First-principles data

Q: What does DFT (PBEsol) give for Mg$_{3}$CTe (space group Pm$\bar{3}$m) (biaxially strained by +1.6% in the (001) plane)?
A: The softest optical mode frequency at q = 0 (negative if unstable) is 108.4 cm⁻¹.

In experiments on Cd2As2O7 (C2/m), a = 6.945, b = 9.037, c = 4.853 Å (X-ray diffraction, on the paper's own axes).
Task: estimate the DFT (PBE) result for thortveitite-type cadmium pyroarsenate (biaxially strained by -0.75% in the (001) plane).
Answer: a 7.064 Å, lattice constant b 9.177 Å, c-axis lattice parameter 4.996 Å, density 5.097 g/cm³, mean NN distance 1.814 Å and distance from oxygen to the closest atom in its first coordination shell 1.705 Å

Q: What does DFT (PBEsol) give for CaPb3S2Se2 (space group R-3m)?
A: The enthalpy of formation is -0.9 eV atom⁻¹.

In experiments on unstrained Cu2O (Pn-3m), the volume is 12.97 Å³/atom (diffraction).
Task: estimate the MACE-MPA-0 (machine-learned potential) result for cuprite copper(I) oxide (+4.5% uniaxial strain parallel to [110]).
Answer: atomic volume 13 A^3/atom

Q: What does DFT-LDA give for Al$_{4}$ZnPt (space group I422) (+0.8% uniaxial strain parallel to [001])?
A: The mean density of states in a window of roughly ±0.2 eV centred on E$_{F}$ is 0.352 states/eV per atom, the E(ε) − E(0) is 0.549 meV/atom and the uniaxial normal stress (compression negative) is 1.241 GPa.

Task: estimate the DFT-LDA result for TaTiHfN$_{3}$ (space group P3m1).
Answer: density 12.18 g/cm³, mean NN distance 2.155 Å, a 3.072 Å, c-axis lattice parameter 7.497 Å and average nearest-neighbor distance at the 6-coordinate Ta site 2.178 Å

Q: What does LAK give for NbW$_{7}$ (space group P$\bar{4}$m2) (-0.8% uniaxial strain parallel to [100])?
A: The E(ε) − E(0) is 1.700 meV/atom and the uniaxial normal stress (compression negative) is -3.987 GPa.

Task: estimate the DFT-LDA result for Pd$_{2}$CoSi$_{6}$ (space group Immm).
Answer: mean density of states in a window of roughly ±0.2 eV centred on E$_{F}$ 0.201 states/eV per atom